Computed values

TiLa2PbO6 [No. 148]; PBE; θ_D^el 330.5 K
MnHgS2 [No. 8]; PET-OMat-S (machine-learned potential) (remark: doubtful); θ_D^el 196.1 K
AlIn4N2As3 [No. 5]; PET-MAD-S 1.6 (machine-learned potential); θ_D^el 316.9 K
Al2In3As5 [No. 44]; MACE-MPA-0 (machine-learned potential); θ_D^el 256.7 K
AgRbS [No. 129]; PBEsol+D3(BJ); θ_D^el 211.1 K
Al5In2PAs6 [No. 8]; PET-OMAD-S+D3(BJ) (machine-learned potential); θ_D^el 320.7 K
CoGe [No. 221]; PBEsol; θ_D^el 279.0 K; vs experimental value: CoGe (P213): Debye temperature 403 K (calorimetric, T^3 term of the low-temperature heat capacity)
AlGa2As3 [No. 156]; PET-MAD-S 1.6+D3(BJ) (machine-learned potential); θ_D^el 339.8 K